First-principles data

According to DFT (r2SCAN), GeSi₃ [Pm] has a calculated energy band gap of 0.72 eV.

At the DFT-LDA level, Ta3TiC4 [Pmmm] (+1.5% uniaxial strain along [010]) (remark: doubtful: the k-mesh, or the interpolation on it, may be too coarse) shows a N(E) within ~0.2 eV of E_F of 0.321 states/eV per atom.

According to DFT (PBEsol), an ultrathin sheet of NbSnS₄ (+1.5% in-plane uniaxial strain perpendicular to the shortest lattice vector) has a N(E) within ~0.2 eV of E_F of 0.449 states/eV per atom, a strain energy of 1.715 meV/atom and a uniaxial stress (tension positive) of 1.019 N/m.

According to DFT (PBEsol), LiSbHf₂O₆ [I4̄2m] has a density of 7.662 g cm⁻³, an average nearest-neighbor distance ⟨d_NN⟩ of 2.131 Å, an a-axis lattice constant of 5.561 Å, a unit-cell parameter c of 8.154 Å and an average distance from the Li site to its 8 nearest neighbors of 2.678 Å.

At the DFT (PBEsol) level, MgZn₃O₄ [P3m1] (ε_[0001] = -2%, uniaxial) (remark: doubtful) shows a total (electronic + ionic) dielectric constant of 8.7.

At the DFT (PBEsol) level, AlS [I4/mcm] (external pressure of 2 GPa) shows an atomic volume of 18.6 Å³/atom.

In the lab, SrCd (Pm-3m) shows a volume of 32.07 Å³/atom (diffraction). At the DFT (r2SCAN) level, SrCd [Pm3̄m] shows an atomic volume of 33.0 Å³/atom.

At the WC level, an ultrathin sheet of NiBrI (remark: doubtful) shows an IP of 5.00 eV.

At the DFT (PBE) level, W₂MoO₉ [Cmmm] (ε_[100] = -2%, uniaxial) shows an atomic volume of 15.1 Å³/atom.

At the HSE06@PBE level, Y₄Ga₃BN₈ [Pm] shows a calculated E_g (direct) of 1.502 eV.

As measured, unstrained Li2ZnSnSe4 (monoclinic, Pc) has a band gap of 2.0 eV. At the hybrid DFT (HSE06) level, Li2ZnSnSe4 [I-4] (+2% biaxial strain in the (001) plane, other dimensions held) shows a calculated energy band gap of 2.36 eV.

According to DFT (PBEsol), KTi₂CP [P4mm] has an atomic volume of 21.5 Å³/atom.